1. Mg5Sc4 intermetallic (space group #139): GGA-PBEsol (remark: doubtful: the average over energy may be far from the value at the Fermi level itself, and can even change the other way) DOS within ~0.4 eV of EF 1.015 states/eV per atom
2. Nb2VW intermetallic (space group #225): r²SCAN+SOC DOS within ~0.2 eV of EF 1.250 states/eV per atom, average electron speed at the Fermi level 5.031 10⁵ m/s
3. magnesium tin selenide Mg3SnSe4 (space group #121): GGA-PBEsol (remark: without LO-TO splitting) maximum zone-center phonon frequency (no LO-TO splitting) 281 1/cm
4. Ti2In5 intermetallic (space group #127), substitutional Hf on the Ti site (HfTi), 1 of 8 replaced: BLYP (remark: doubtful: it includes the strain energy of another functional's geometry) ΔE_sub 0.00 eV
5. TiZrCN (space group P4mm), B substituting for C (next to 5 Ti and 1 Zr), 1 in 8: r²SCAN ΔE_sub 0.91 eV
6. strontium magnesium gold germanide SrMgAu2Ge2 (space group #164), (11-20) face, 8.9 Å slab: GGA-PBEsol surface energy 0.92 J/m²
7. (1 0 0) BaMgPF surface (space group #129), 8.6 Å slab: r²SCAN+D4+SOC (remark: doubtful: it includes the strain energy of another functional's geometry) surface energy 0.91 J/m²
8. LaNbO4 (space group I41/a), (101) surface, 4.9 Å film: HSE12s calculated band gap Eg 5.97 eV [measured: LaNbO4 (C2/c): optical gap 4.35 eV (from a fit that allows for excitons, at an unstated temperature, by diffuse reflectance, on a powder)]